First-principles data

Within r2SCAN meta-GGA, Cd3BeS2Te2 in Pm (+1.5% biaxial strain in the (001) plane, other dimensions held) is found to have a calculated lowest direct band-gap energy E_dir of 0.807 eV.

BiAg2SbO4 in C2 was studied in r2SCAN meta-GGA, where its calculated lowest direct band-gap energy E_dir equals 1.349 eV.

RaAg2SiS4 in I222 (+3.6% shear strain between [010] and [001]) was studied in LAK, where its calculated lowest direct band-gap energy E_dir equals 2.288 eV.

hexagonal Al4SiC4 (under uniaxial strain of +1% in the [0001] direction) was studied in r2SCANh, where its calculated lowest direct band-gap energy E_dir equals 2.761 eV. Experiment gives unstrained Al4SiC4 (hexagonal wurtzite-type Al4SiC4, P63mc) a smallest direct gap of 3.2 eV (phase modulated spectroscopic ellipsometry).